Calculated properties

Task: estimate the HSE03 result for Zn$_{2}$LiNi$_{2}$Ca (P$\bar{3}$m1, trigonal).
Answer: calculated band gap 0.00 eV

Q: What does TASK give for Zn$_{2}$Cd$_{4}$SeS$_{3}$Te$_{2}$ (C2, monoclinic)?
A: The calculated band gap is 1.86 eV.

Task: estimate the HSEsol result for GaTa$_{2}$C MAX phase (+2.4% axial strain in the [1$\bar{1}$00] direction).
Answer: calculated band gap 0.00 eV

Task: estimate the DD-r2SCANH result for PbCa$_{2}$Cl$_{6}$ (C2/m, monoclinic) (in the unit cell of Ca$_{2}$PbBr$_{6}$).
Answer: calculated band gap 6.66 eV

Q: What does DFT (PBEsol) give for Ba$_{2}$GeTe$_{2}$F$_{2}$ (P$\bar{4}$m2, tetragonal)?
A: The calculated band gap is 0.61 eV.

Q: What does DFT (PBEsol) give for AlLa$_{2}$Si (Amm2, orthorhombic)?
A: The calculated band gap is 0.00 eV.

Q: What does HSE06 hybrid DFT give for tetragonal YC$_{2}$ ((001)-plane biaxial strain: -2%)?
A: The calculated band gap is 0.00 eV.
As measured, unstrained YC2 (I4/mmm) has a band gap of 0 eV (a metal, no gap).

Q: What does HSE06 hybrid DFT give for ZrO2 (Pca21) (+1% biaxial strain in the (010) plane, other dimensions held)?
A: The calculated band gap is 5.47 eV.
In experiments on unstrained ZrO2 (P21/c), the band gap is 5.5 eV.

Q: What does RS-DDH give for Ac2YTl3Te6 (C2/m) (+2% biaxial strain in the (010) plane)?
A: The calculated band gap is 1.79 eV.

Q: What does r2SCAN+rVV10 give for B3As2Sb (Imm2)?
A: The calculated band gap is 0.95 eV.

Task: estimate the HSE06 hybrid DFT result for NaPVO4 (I-4) (remark: doubtful: the run may have ended in a false, metastable or unconverged electronic or spin state).
Answer: calculated band gap 0.00 eV

Task: estimate the HSE06+D3 result for SO2 (P1) (at 1 GPa).
Answer: calculated band gap 4.28 eV

Q: What does DD-r2SCANH give for CaRbSbI$_{6}$ (P312, trigonal) ((0001)-plane biaxial strain: +0.75%)?
A: The calculated band gap is 4.12 eV.

Task: estimate the HSE06 hybrid DFT result for FeCr$_{3}$Mo$_{2}$ (R$\bar{3}$m, rhombohedral) (external pressure of 8 GPa).
Answer: calculated band gap 0.00 eV

Q: What does r2SCAN meta-GGA give for BN (Fmm2, orthorhombic) ([100], [010] shear strain component = +1.5%)?
A: The calculated band gap is 3.96 eV.
Measurements on unstrained BN (hexagonal, P63/mmc) find a band gap of 6.0 eV (direct).

Task: estimate the DFT-LDA result for Hg2SeTe (Pmmn).
Answer: calculated band gap 0.00 eV

Task: estimate the GW (G₀W₀@HSE06) result for MgY2GeN4 (I-42m).
Answer: calculated band gap 2.43 eV

Task: estimate the DFT (PBEsol) result for SnSr$_{2}$O$_{3}$Se (Ama2, orthorhombic).
Answer: calculated band gap 1.97 eV

Q: What does DFT (PBEsol) give for LiZrIrGe (F-43m)?
A: The calculated band gap is 1.52 eV.

Task: estimate the vdW-DF-C09 result for V3Se2 (I4/mmm).
Answer: calculated band gap 0.00 eV

Q: What does DFT-LDA give for SnPbZnMgSe$_{4}$ (P2/m, monoclinic)?
A: The calculated band gap is 0.00 eV.

Task: estimate the AM05 result for M'-TaLuO$_{4}$ ((100)-plane biaxial strain: -1.2%).
Answer: calculated band gap 4.03 eV

Task: estimate the r2SCANh result for ordered Sc$_{0.5}$In$_{0.5}$N (P3m1, trigonal) (-3% axial strain in the [1$\bar{1}$00] direction).
Answer: calculated band gap 2.30 eV

Task: estimate the HSE06 hybrid DFT result for tetragonal VLaO$_{4}$ (I4$_{1}$/amd, tetragonal).
Answer: calculated band gap 4.68 eV
When VLaO4 (monoclinic monazite, P21/c) is measured, the band gap is 3.5 eV (powder).